Computed values

| Crystal | Symmetry | Case | Functional | Remark | Volume [Å³ per atom] | experiment |
|---|---|---|---|---|---|---|
| TaFe2 | Fd-3m | - | DFT (PBE) | doubtful | 13.2 | - |
| Ba2NbSnO6 | P4/mmm | - | DFT (PBE) | - | 15.0 | - |
| tau-boride Mo2Co21B6 | - | - | DFT (PBE) | - | 9.8 | - |
| hexagonal zirconium monophosphide | P63/mmc | - | MACE-MPA-0 (machine-learned potential) | - | 18.6 | ZrP (Fm-3m): volume 18.30 Å³/atom (diffraction) |
| InScAl2O6 | Cm | - | DFT (PBEsol) | - | 10.8 | - |
| RuNiGeSi | P4mm | - | LAK | - | 12.9 | - |
| ZrSiO4 | I41/amd | - | DFT (PBE) | - | 11.2 | volume 10.88 Å³/atom (diffraction) |
| ErNi3Al9 | R32 | - | DFT (PBE) | - | 16.1 | volume 16.05 Å³/atom (diffraction) |
| Cd4Fe6O13 | Fmm2 | - | PBE+U | - | 16.2 | - |
| B3 silver bromide | - | - | DFT (PBEsol) | - | 28.9 | AgBr (Fm-3m): volume 24.04 Å³/atom (diffraction) |
| InGa2As3 | P3m1 | - | DFT (PBEsol) | - | 24.5 | - |
| Mg2NiAlO5 | Ima2 | - | PBE+U | - | 10.1 | - |
| half-Heusler ScPtSb | F-43m | - | DFT (PBEsol) | - | 21.0 | - |
| MgZn2O3 | P3m1 | - | MACE-MPA-0 (machine-learned potential) | - | 12.4 | - |
| ordered Sn0.5GeSi1.5N4 | Pm | +2% strain applied along the [001] axis | DFT (PBE) | - | 12.3 | - |
| ordered Mg0.5Hg0.5S0.75Se0.25 | R3m | - | DFT (PBE) | - | 25.8 | - |
| In5GaNAs5 | Cm | - | PET-OMat-S (machine-learned potential) | - | 26.0 | - |
| ordered Hg0.5Zn0.5S | P3m1 | - | SevenNet-l3i5 (machine-learned potential) | - | 23.5 | - |
| β-gallium telluride | - | - | revPBE+D3(BJ) | - | 29.7 | GaTe (C2/m): volume 29.94 Å³/atom (diffraction) |
| TlAlO2 | Fd-3m | - | DFT (r2SCAN) | - | 16.0 | TlAlO2 (R-3m): volume 14.90 Å³/atom (diffraction) |
| ordered In0.5Al0.5P0.25As0.75 | Pmm2 | - | DFT (PBEsol) | - | 24.7 | - |
| Pr2FeGa8 | P4/mmm | - | DFT (PBE) | - | 19.7 | - |
| Zr2CN | C2/m | - | DFT (LDA) | - | 12.1 | - |
| monoclinic Li2MnO3 | - | under an applied pressure of 9 GPa | MACE-MPA-0+D3(BJ) (machine-learned potential) | - | 8.0 | Li2MnO3 (C2/m) at ambient pressure: volume 8.32 Å³/atom (diffraction) |